Simulation summary

DFT-LDA gives Cs3KAg2P2 (space group Pm, monoclinic) a hole eff. mass (directional harmonic avg.) of 1.638 m₀. MGGAC predicts that HoFe3B2 (space group P6/mmm, hexagonal) (remark: doubtful) has a density of states within about 0.2 eV of the Fermi energy of 1.204 states/eV per atom. HSE06 hybrid DFT predicts that NiO (nickel(II) oxide) (space group R-3m, rhombohedral) (uniaxially strained by +0.75% along [1-100]) has a largest single-site spin moment (m_max) of 1.667 μ_B. Experiment gives unstrained NiO (NaCl type, rhombohedrally distorted, R-3m) an ordered moment of 1.8 μB (for Ni). EAM (force field) predicts that Pt7Ni (space group Fm-3m, cubic) (uniaxially strained by -2% along [111]) has an average volume per atom of 14 Å^3/atom. HSE06+D3 predicts that SeO3 (selenium trioxide) (space group Cmcm, orthorhombic) (1 GPa) has an electron band mass of 0.65 m₀. PET-OMat-S (machine-learned potential) gives LaCr12 (space group I4/mmm, tetragonal) (remark: without LO-TO splitting) a highest Γ-point phonon frequency of 346 1/cm. HSE06 hybrid DFT predicts that Fe2Pt3Ni3 (space group Cm, monoclinic) has a net magnetic moment μ of 1.3 μB/atom. DFT-LDA gives Zr3VCN3 (space group P4/mmm, tetragonal) (constrained to the Zr3HfCN3 lattice) a density of states within about 0.2 eV of the Fermi energy of 0.569 states/eV per atom, an electron spin polarization in an energy window around E_F of 33.68 % and a largest single-site spin moment (m_max) of 0.974 μ_B. PBEsol+DMFT gives H4NiO2F2 (space group C2/m, monoclinic) a highest long-lived on-site d-electron moment in the paramagnetic (PM) phase of 1.912 μ_B and an instantaneous d-shell moment (maximum over sites) of 1.933 μ_B. GGA-PBEsol predicts that Cd2GeSe4 (space group P1, triclinic) (remark: doubtful: it relaxed to a cell whose proportions differ from the given one's by over 8%) has an average volume per atom of 27 Å^3/atom. PET-OMat-S (machine-learned potential) predicts that Ru6Zn5P (space group Immm) (remark: without LO-TO splitting) has a highest Γ-point phonon frequency of 333 1/cm. r2SCAN meta-GGA predicts that LiZr2Mo (space group P4/mmm, tetragonal) has a density of states within about 0.2 eV of the Fermi energy of 1.046 states/eV per atom and a mean carrier speed at the Fermi energy of 2.996 10⁵ m/s. GGA-PBEsol gives Sc5SiSeS3 (space group Cm) (-3.6% biaxial strain in the (010) plane) a density of states within about 0.2 eV of the Fermi energy of 0.385 states/eV per atom, a strain energy of 42.37 meV/atom and an average in-plane stress (σ_xx + σ_yy)/2 (tensile > 0) of -11.56 GPa. r2SCAN meta-GGA gives Cu2ZnSiS2Se2 (space group P1, triclinic) a ΔH_f of -0.6 eV/atom. rSCAN gives Ti3Si (space group Pmmn, orthorhombic) a density of states within about 0.2 eV of the Fermi energy of 0.693 states/eV per atom. rev-vdW-DF2 predicts that CuAgC8P6 (space group Cm, monoclinic) has an average volume per atom of 19 Å^3/atom. r2SCAN meta-GGA predicts that TaAlRu (space group Pmma, orthorhombic) has an average volume per atom of 15 Å^3/atom. HSE06+D3 gives C8H12S4 (space group P-1) a lattice constant a of 6.636 Å, a unit-cell edge length b of 6.774 Å, a lattice parameter c of 6.952 Å, a density of 1.433 g/cm3, a nearest-neighbor distance averaged over all atoms of 1.247 Å and a shortest S–neighbor distance in the first coordination shell of 1.353 Å. GGA-PBEsol gives Nb4Co3Ni3Ga2 (space group Pm, monoclinic) a calculated bandgap energy of 0.0 eV. r²SCAN+D3(BJ) gives C2H6Cl5SeTa (space group Cmc21, orthorhombic) ((001) biaxial strain, ε = +1%) (remark: doubtful) an electron band mass of 5.11 m₀. HSE06 hybrid DFT predicts that Mn3Ga (space group Pmm2, orthorhombic) has a B_0 of 57 GPa. r²SCAN+rVV10 gives LaCuO3 (space group Pm-3m) a density of states within about 0.2 eV of the Fermi energy of 0.218 states/eV per atom. r2SCAN meta-GGA predicts that MgScAg2 (space group P4/mmm, tetragonal) has a Θ_D (elastic) of 278.5 K. HSE06+D3 predicts that C20H17N3O3 (space group P1) (at 4 GPa) has a lattice constant a of 5.082 Å, a unit-cell edge length b of 8.672 Å, a lattice parameter c of 8.967 Å, a density of 1.653 g/cm3, a nearest-neighbor distance averaged over all atoms of 1.134 Å and a shortest H–neighbor distance in the first coordination shell of 1.049 Å. In experiments on C20H17N3O3 (P1), a = 5.707, b = 8.886, c = 9.503 Å (single crystal, 293 K, single-crystal X-ray diffraction, on the paper's own axes).